RhIrO4 (Cmmm) (+1.12% shear strain between [100] and [001]) was studied in PET-OMat-S (machine-learned potential), where its strain energy equals 0.470 meV/atom and its τ<sub>shear</sub> equals 1.258 GPa.
K2NiF4-type HfSr<sub>2</sub>O<sub>4</sub> (ε<sub>biax</sub> = -1.6% in the (100) plane) was studied in MACE-MPA-0 (machine-learned potential), where its volume equals 15.2 Å³ per atom.
CoSnN2 (P3m1) was studied in DFT-PBE, where its density of states within about 0.2 eV of the Fermi energy equals 0.442 states/eV per atom, its ⟨v<sub>F</sub>⟩ equals 3.464 10⁵ m/s, its degree of spin polarisation around E<sub>F</sub> equals -14.76 % and its maximum local spin moment equals 1.542 μB.
cubic perovskite KMgF3 (Pm-3m) was studied in RPBE, where its volume equals 14.1 Å³ per atom. In the lab, it shows a volume of 12.67 Å³/atom (diffraction).
Within DFT (r2SCAN), ZnMgO<sub>2</sub> (R3m) (2 GPa) is found to have an electron effective mass of 0.29 m_e.
WVTi<sub>3</sub>C<sub>5</sub> (R3m) was studied in DFT-PBE, where its length of lattice vector a equals 3.043 Å, its lattice constant c equals 37.34 Å, its ρ equals 7.292 g/cm3, its ⟨d<sub>NN</sub>⟩ equals 2.142 Å, its min. C–1NN distance equals 2.106 Å and its longest center-to-vertex distance in the C coordination polyhedron equals 2.176 Å.
paraelectric lithium tantalate was studied in SevenNet-0 (machine-learned potential), where its elastic stiffness coefficient c<sub>44</sub> equals 98.04 GPa.
simple cubic Se (Pm-3m) (at 4.5 GPa) was studied in WC (remark: doubtful: it includes the strain energy of another functional's geometry), where its enthalpy with the C2/m phase taken as zero equals 0.050 meV/atom.